Simulation summary

Experiment gives CuInSe2 (I-42d) a band gap of 1.0 eV. DFT (LDA) gives CuInSe2 (R3m) a computed E_g of 0.00 eV. MACE-MPA-0+D3(BJ) (machine-learned potential) predicts that Hf2TiGeO8 (P1) has a mixing enthalpy with respect to Pc HfTiO4 and Pc HfGeO4 of 5.716 meV atom⁻¹. MACE-MPA-0 (machine-learned potential) gives a 2D slab of TaMoS4 a highest Γ-point phonon frequency of the simulation cell of 375.3 cm^-1. BLYP gives the HfSiO4(010) surface (Cmmm) (6.5 Å thin film) an E_vac − E_VBM of 7.07 eV. DFT-PBE gives rutile RuO2 a density of states within about 0.2 eV of the Fermi energy of 0.565 states/eV per atom. DFT-r2SCAN predicts that the (11-20) surface of Ga2AlP2As (P3m1) (5.9 Å film) has a surface energy σ of 0.93 J/m². In experiments on SnO (P4/nmm), the ionisation energy is 4.65 eV (film, p-type, measured in air, photoelectron spectroscopy in air). r2SCAN+D3(BJ) predicts that a 2D slab of tetragonal SnO (3 ML) has an E_vac − E_VBM of 4.42 eV. HSE06@PBE predicts that a 2D slab of InGa3Se4 (P2_1/m) (3 ML) has a computed minimum direct band gap of 1.832 eV. SevenNet-l3i5+D3(BJ) (machine-learned potential) gives the CsNa2BO3(100) surface (Pmmn) (8.8 Å thin film) a surface energy σ of 0.91 J/m². DFT-PBEsol predicts that HfTi5N6 (P2/m) has a density of states within about 0.4 eV of the Fermi energy of 0.395 states/eV per atom. DFT-PBEsol gives the (100) surface of GeSiO4 (Pmn21) (5.6 Å film) an E_vac − E_VBM of 8.01 eV. PET-OMat-S (machine-learned potential) predicts that the Pt2SSeTe2(11-20) surface (P3m1) (5.8 Å thin film) has a surface energy σ of 0.67 J/m². DFT-HSE06 gives the (100) surface of Cs2FI (P4/mbm) (4.4 Å film) an E_vac − E_VBM of 4.21 eV. DFT-PBEsol gives W2CuAl5 (P4/mmm) a density of states within about 0.4 eV of the Fermi energy of 0.161 states/eV per atom. Measurements on IrTe2 (C2) find a volume of 23.77 Å³/atom (100 K, diffraction). DFT-PBEsol predicts that IrTe2 (C2/m) has a cell volume per atom of 23.4 Å3/atom. DFT-PBEsol gives Sn3Ge3Se2STe3 (Cm) a cell volume per atom of 26.0 Å3/atom. DFT-r2SCAN predicts that Ba2H6CoO6 (P2_1/c) has a largest single-site spin moment (m_max) of 2.527 μ_B. DFT-PBEsol predicts that the (11-20) surface of CuPt-ordered InGaSb2 (R3m) (4.5 Å film) has an E_vac − E_VBM of 4.84 eV. PET-OMat-S+D3(BJ) (machine-learned potential) gives a neutral Mo interstitial in MoSSe (P-3m1) (24-atom cell, from the pure elements) a defect formation enthalpy ΔH_f of 0.79 eV. DFT-PBE predicts that the (11-20) surface of PdFe (R-3m) (6.8 Å film) has a ⟨d_NN⟩ of 2.583 Å, a height difference between the highest and lowest nuclei in the film of 5.436 Å and a smallest interatomic separation of 2.480 Å. DFT-PBEsol gives ZrTaMo2Si8 (C222) a mass density of 6.677 g/cm3, a ⟨d_NN⟩ of 2.530 Å, a unit cell dimension a of 8.382 Å, a b lattice parameter of 8.620 Å, a lattice parameter c of 4.742 Å and an average distance between Mo and its 14 nearest neighbours of 2.847 Å. rev-vdW-DF2 predicts that a Ga-on-Sn substitution in alpha-SnS (Pnma) (Ga doping level: 25%) has a unit cell dimension a of 10.59 Å, a b lattice parameter of 3.761 Å, a lattice parameter c of 4.788 Å, an average distance from the dopant site to its 3 nearest neighbors of 2.432 Å and a ΔV/V (per-atom volumes) of -3.423 %. PBE+D3(BJ) predicts that a 2D slab of Bi3SbSeTe5 (Pm) (2 ML) has a computed E_g of 0.50 eV. DFT-r2SCAN gives the NaMgF3(001) surface (Pnma) (8.0 Å thin film) a surface energy σ of 0.78 J/m².